crystal & space group & theory & formation energy per atom [eV per atom] & experimental value \\
\hline
MgNi$_{2}$Ga intermetallic & P4/mmm, no. 123 & r2SCAN meta-GGA & -0.3 & - \\
ThSF$_{2}$ & Pmmn, no. 59 & r2SCAN meta-GGA & -3.7 & - \\
yttrium copper gold silicide Y$_{2}$CuAu$_{3}$Si$_{4}$ & P-4m2, no. 115 & r2SCAN meta-GGA & -0.6 & - \\
Ti$_{2}$IrPt intermetallic & P4/mmm, no. 123 & r2SCAN meta-GGA & -1.0 & - \\
HfPd6Al5 & Immm & r2SCAN meta-GGA & -0.8 & - \\
C$_{12}$H$_{14}$HgN$_{6}$S$_{2}$ & P-1, no. 2 & r2SCAN+rVV10 & 0.0 & - \\
molybdenum(V) fluoride & C2/c, no. 15 & r2SCAN+U+rVV10 & -2.6 & MoF5 (C2/m): formation enthalpy -1387 kJ/mol (alkaline hydrolysis calorimetry) \\
sodium beryllium chromium sulfide NaBeCrS$_{3}$ & Cmcm, no. 63 & r2SCAN meta-GGA & -1.2 & - \\
NaAg2LaCl6 & R-3 & r2SCAN+rVV10 & -1.8 & - \\
Cu$_{2}$AgZn$_{8}$ intermetallic & C2/m, no. 12 & r2SCAN meta-GGA & 0.0 & - \\
CuNb(PO4)2 & P21/m & r2SCAN meta-GGA & -2.2 & - \\
NaSm2CuS4 & Cmcm & r2SCAN meta-GGA & -1.8 & - \\
rubidium copper rhodium fluoride Rb$_{2}$CuRhF$_{6}$ & Fm-3m, no. 225 & r2SCAN meta-GGA & -2.3 & - \\
ordered BaPt$_{3}$In$_{0.5}$Al$_{0.5}$ & R-3m, no. 166 & r2SCAN meta-GGA & -0.8 & - \\
ZrVRu2 & Fm-3m & r2SCAN meta-GGA & -0.4 & - \\
yttrium tantalum rhodium germanide Y$_{2}$TaRh$_{4}$Ge$_{3}$ & P-4m2, no. 115 & r2SCAN meta-GGA & -0.9 & - \\
TaMnFeSn intermetallic & F-43m, no. 216 & r2SCAN meta-GGA & 0.0 & - \\
LuIrZn$_{4}$ intermetallic & F-43m, no. 216 & r2SCAN meta-GGA & -0.5 & - \\
BaGa$_{2}$SiO$_{6}$ & C2/c, no. 15 & r2SCAN meta-GGA & -2.6 & - \\
Eu$_{5}$Pt$_{4}$ intermetallic & Pnma, no. 62 & r2SCAN meta-GGA & -1.0 & - \\
Rb3NaU3Se8 & C2/m & r2SCAN+rVV10 & -1.6 & - \\
RbSF$_{5}$ & Pnma, no. 62 & r2SCAN meta-GGA & -2.1 & - \\
rubidium praseodymium copper sulfide RbPr$_{2}$CuS$_{4}$ & Cmcm, no. 63 & r2SCAN+rVV10 & -1.9 & - \\
MnRu$_{5}$Ir$_{6}$ intermetallic & Cmmm, no. 65 & r2SCAN meta-GGA & -0.1 & - \\
barium calcium bismuth oxide Ba$_{3}$CaBi$_{2}$O$_{9}$ & P-3m1, no. 164 & r2SCAN meta-GGA & -2.2 & - \\
TiPt$_{2}$Zn intermetallic & I4/mmm, no. 139 & r2SCAN meta-GGA & -0.9 & - \\
Ba$_{4}$Ca$_{5}$ intermetallic & I4/mmm, no. 139 & r2SCAN meta-GGA & 0.0 & - \\
sodium manganese sulfide NaMnS$_{2}$ & Pmn2$_{1}$, no. 31 & r2SCAN meta-GGA & -1.1 & - \\
ZrIrAl intermetallic & P-62m, no. 189 & r2SCAN meta-GGA & -1.0 & - \\
ThPoO & P4/nmm, no. 129 & r2SCAN+rVV10 & -2.8 & - \\
Fe$_{7}$(HPO$_{4}$)$_{4}$(PO$_{4}$)$_{2}$ & P-1, no. 2 & r2SCAN+U & -2.0 & - \\
iridium zinc germanide Ir$_{6}$Zn$_{5}$Ge & Cmmm, no. 65 & r2SCAN meta-GGA & -0.3 & - \\